hybrid DFT (HSE06) run on Ba2Ca2Au4As3P [Cm], under 1 GPa pressure finished: calculated band gap = 0.00 eV
hybrid DFT (HSE06) run on Ba4PTe2I [I4/mmm] finished: calculated band gap = 1.47 eV
DFT (r2SCAN) run on FeB-type TiSi [Pnma], +0.8% biaxial strain in the (100) plane finished: calculated band gap = 0.00 eV; vs observed: unstrained TiSi (Pnma): band gap = 0 eV (metallic, no gap)
PBEsol+DMFT run on Ti2S [P63/mmc], at the lattice parameters of Zr2S finished: calculated band gap = 0.00 eV; vs observed: unstrained Ti2S (Pnnm): band gap = 0 eV (metallic, no gap)
optB88-vdW run on NbCo2 [Fd-3m] finished: calculated band gap = 0.00 eV; vs observed: band gap = 0 eV (MgCu2 type, a metal, no gap)
hybrid DFT (HSE06) run on LaZn [Pm-3m], at the lattice parameters of LuZn finished: calculated band gap = 0.00 eV; vs observed: unstrained LaZn (B2, Pm-3m): band gap = 0 eV (a metal, no gap)
DFT (r2SCAN) run on Ce2AuZnSi2 [P-6m2] (remark: doubtful: the cell isn't fully relaxed) finished: calculated band gap = 0.00 eV
hybrid DFT (HSE06) run on Ba3Lu2O7 [I4/mmm], under 3 GPa pressure finished: calculated band gap = 0.00 eV
optB88-vdW run on MnIrTe [F-43m] finished: calculated band gap = 0.00 eV
hybrid DFT (HSE06) run on VMoF6 [R-3], +1.5% uniaxial strain along [11-20] finished: calculated band gap = 2.48 eV
r2SCANh run on BaAl2SiSe6 [P1] finished: calculated band gap = 3.45 eV
hybrid DFT (HSE06) run on ScAgO2 [P63/mmc], under 4 GPa pressure finished: calculated band gap = 3.56 eV; vs observed: ScAgO2 (R-3m) at ambient pressure: optical gap = 3.8 eV (powder, diffuse reflectance)
DFT (r2SCAN) run on NiAg2Sn2 [P-6m2], at the lattice parameters of NiCu2Sn2 finished: calculated band gap = 0.00 eV
HSE03 run on Hf2TiS6 [R-3] finished: calculated band gap = 1.18 eV
DFT-LDA run on AcAlTe2 [P21/m] finished: calculated band gap = 0.75 eV
DFT (r2SCAN) run on CsRbPdS2 [Imm2] finished: calculated band gap = 1.29 eV
hybrid DFT (HSE06) run on BeCuAgSiS4 [I-4] finished: calculated band gap = 2.78 eV
rMS-RPBEl run on ZnPd2In [P4/mmm] finished: calculated band gap = 0.00 eV
GW (G0W0@PBEsol) run on VF5 [P4/n], at 6 GPa finished: calculated band gap = 6.94 eV
hybrid DFT (HSE06) run on Ta2Mo3 [Fmmm] finished: calculated band gap = 0.00 eV
hybrid DFT (HSE06) run on CsRbCa2Sb2 [P4mm], on the lattice of CsRbCa2Bi2 finished: calculated band gap = 1.96 eV
DFT-LDA run on rutile MgF2 [P42/mnm], +4.5% shear strain between [001] and [110] finished: calculated band gap = 7.04 eV; vs observed: unstrained MgF2 (P42/mnm): band gap = 12.0 eV
DD-r2SCANH run on La2O2BrI [P4mm] finished: calculated band gap = 5.46 eV
hybrid DFT (HSE06) run on Sr3Lu2Ag2O5Se2 [I4/mmm], at the lattice parameters of Sr3Sc2Ag2O5Se2 finished: calculated band gap = 2.35 eV